DFT results

RbNb₄HO₅ [#123] was studied in r2SCAN, where its mean atomic volume equals 13.0 A^3/atom.

Within r2SCAN+rVV10, a Sr₂Ga(001) slab [#12] is found to have an E_vac − EF of 2.56 eV.

Within r2SCAN, MgB₂O₄ [#15] is found to have a bulk modulus of 166 GPa.

In₂Si₂O₇ [#12] was studied in r2SCAN, harmonic, where its lowest zone-centre optical mode frequency calculated with r2SCAN (negative if imaginary) equals 110 1/cm, its ω_max(Γ) (r2SCAN, no LO-TO splitting) equals 1153 1/cm, its lowest wavenumber of the cell-doubling phonons calculated with r2SCAN (negative if imaginary) equals 69 1/cm, its r²SCAN minimum phonon frequency (negative if imaginary, otherwise set to 0) equals 0 1/cm, its phonon cutoff frequency from r2SCAN equals 1214 1/cm and its mean vibrational frequency from the r²SCAN functional equals 458 1/cm. Measurements on it find a highest zone-centre phonon of 1175 cm⁻¹ (infrared spectroscopy).

Li₃La₂Ni₂ [#65] was studied in r2SCAN, where its net magnetization equals 0.00 μB per atom.

a Sr₄Cd₃Si₅(112̄2) slab [#187] was studied in r2SCAN (remark: perhaps lowered by a distortion), where its surface energy equals 0.81 J m-2.

Within r2SCAN, Zr₂SiSb₃ [#115] is found to have a bulk modulus of 101 GPa.

Rb₂Se₅ [#19] was studied in DD-RSH-CAM with spin-orbit coupling, where its theoretical DD-RSH-CAM minimum direct gap minus fundamental gap equals 0.05 eV.

Within r2SCAN, SrCaP₂ [#189] is found to have a mean atomic volume of 26.4 A^3/atom.

Within G0W0 with spin-orbit coupling, Mg₂Cd₃Se₅ [#119] is found to have a theoretical energy gap of 2.58 eV.

Within HSE06, Zn₂OS [#122] is found to have a theoretical energy gap of 2.48 eV. Experimentally, ZnO0.5S0.5 (alloy) has a band gap of 2.6 eV (film).

Within r2SCAN, for the best-conducting or the mean polarisation, Ba₃Al₅ [#194] (remark: above a zero of ε1 at 0.51 eV that is too damped to count) is found to have a lowest plasmon energy (best-conducting or mean polarization) of 10.34 eV.

Within HSE06+D3, SnSe₂ [#14] is found to have a net magnetization of 0.00 μB per atom.

Within Boltzmann equation in the hybrid HSE06, ZnInGaO₄ [#160] (temperature: 300) is found to have a mean phonon thermal conductivity at 300 K from Boltzmann transport with the HSE06 hybrid functional of 22.73 W/m·K, a HSE06 Boltzmann-transport lattice thermal conductivity κl along the poorest-conducting direction at 300 K of 17.53 W/m·K, a ratio of largest to smallest principal lattice thermal conductivity at 300 K from the phonon Boltzmann equation at the HSE06 level of 1.44, a mean ratio of phonon linewidth to phonon frequency at 300 K from the Boltzmann equation with HSE06 force constants of 1.43 % and a ratio of coherences' conductivity κC to total lattice thermal conductivity at 300 K (Boltzmann equation, HSE06) of 1.01 %.

Within PBEsol, OsAl [#221] is found to have a net magnetization of 0.00 μB per atom.

a Cd₁₁In(100) slab [#38] was studied in r2SCAN, where its surface energy equals 0.27 J m-2.